orthorhombic ZnGeN2 (Pna21), +2.25% biaxial strain in the (001) plane, other dimensions held; MACE-MPA-0 (machine-learned potential); E_strain: 15.24 meV/atom; ⟨σ_∥⟩ (tension positive): 8.643 GPa
SnZnSe2 (R3m); HSE06; theoretical band gap: 1.00 eV
LiS2Y (I41/amd, No. 141); r²SCAN; heat of formation: -2.14 eV/atom
RbLiO (P4/nmm); AK13 (remark: doubtful); m_h* (harmonic average over directions): 2.688 m₀
AsCs4PZn (R3m, No. 160); mBJ; m_h* (harmonic average over directions): 1.651 m₀
VMo2W3 (P4/mmm); rev-vdW-DF2; DOS within ~0.2 eV of E_F: 0.500 states/eV per atom
CsNa3Rb2Sb2 (R-3m, No. 166); HSE06; heat of formation: -0.44 eV/atom
K2CdF6 (Fm-3m); rSCAN (remark: doubtful: it includes the strain energy of another functional's geometry); heat of formation: -2.07 eV/atom
AlAs5Ga2Tl2 (I-4m2, No. 119); HSE06 (remark: doubtful: the gap is so narrow that the bands may be inverted); electron effective mass: 0.02 m₀
Cu2Ag (Fd-3m); GGA-PBEsol; lowest zone-centre optic mode frequency (negative when imaginary): 80.32 1/cm; mean free path l_e of conduction electrons at 300 K: 23.75 nm
CdO4Sc2 (R3m, No. 160); MACE-MPA-0 (machine-learned potential); lowest zone-centre optic mode frequency (negative when imaginary): 64.64 1/cm
AgCoSeS (Cm); GGA-PBEsol; θ_D from elastic constants: 249.2 K
HfTiSe4 (Pmn21); r²SCAN; m_h* (harmonic average over directions): 0.960 m₀
Cd4Mo (Im-3m, No. 229); MACE-MPA-0 (machine-learned potential); lowest zone-centre optic mode frequency (negative when imaginary): 25.99 1/cm
Ni2Si2Y (I4/mmm, No. 139), biaxially strained by +2% in the (110) plane; r²SCAN; cell volume per atom: 15.1 A^3/atom [observed: unstrained Ni2Si2Y (I4/mmm): volume 14.97 Å³/atom (diffraction)]
Ga2In3N8Sc3 (P2/m, No. 10), biaxially strained by +1.2% in the (010) plane; HSE06; theoretical minimum direct band gap: 2.437 eV